formula & space group & system & experimental value & method & remark & result \\
\hline
MoSe$_2$Te$_2$W & P3m1 & -2.4% uniaxial strain along [1-100] & - & MACE-MPA-0+D3(BJ) (machine-learned potential) & - & E(ε) − E(0) 5.307 meV per atom; uniaxial stress (tension positive) -3.157 GPa \\
C$_2$MoSi & R3m & - & - & DFT-PBE & doubtful: it includes the strain energy of another functional's geometry & formation energy per atom 0.26 eV per atom \\
ordered Zr$_{0.5}$Ti$_{0.5}$Se$_2$ & P2/m & -2.4% biaxial strain in the (100) plane & unstrained Zr0.5Ti0.5Se2 (P2/m): volume = 23.13 Å³/atom (diffraction) & PBE+D3(BJ) & - & volume 21.5 Å^3/atom \\
C$_4$HfMoTa$_2$ & R3m & -1.5% uniaxial strain along [1-100] & - & MACE-MPA-0 (machine-learned potential) & - & E(ε) − E(0) 3.794 meV per atom; uniaxial stress (tension positive) -7.220 GPa \\
GeNiP$_2$Se$_6$ & C2 & - & - & DFT (LDA) & - & total magnetic moment per atom 0.19 μB per atom \\
HMoZr & Amm2 & - & - & DFT (LDA) & - & DOS within ~0.2 eV of E$_F$ 0.578 states/eV per atom; ⟨v$_F$⟩ 5.286 10⁵ m/s \\
PbFCl-type bismuth oxide bromide & - & - & - & DFT (LDA) & - & harmonic mean of the directional hole effective masses 1.016 m₀ \\
3R-CuO$_2$Rh & - & +1.6% uniaxial strain along [1-100] & - & optB88-vdW & doubtful & effective mass of electrons 0.57 m₀ \\
CdF$_4$Pb & P4/mmm & - & - & optB88-vdW & - & computed lowest direct band-gap energy E$_{dir}$ 3.602 eV \\
HfO$_6$RuSr$_2$ & I4/m & - & - & SCAN & - & DOS within ~0.2 eV of E$_F$ 0.682 states/eV per atom; maximum atom-resolved spin moment 0.000 Bohr magnetons \\
Pb2ZrTiO6 & Pmm2 & +4.5% biaxial strain in the (001) plane & - & DFT (LDA) & doubtful: the cells may differ in a second way, such as a distortion that only some of them made, so their differences needn't come from the stated change & computed energy band gap 2.22 eV \\
CaSc2ZrO6 & R32 & - & - & DFT-PBEsol & - & density 4.332 g cm⁻³; average nearest-neighbor distance 2.029 Å; a 5.570 Å; length of lattice vector c 13.58 Å; average distance from the Ca site to its 3 nearest neighbors 2.230 Å \\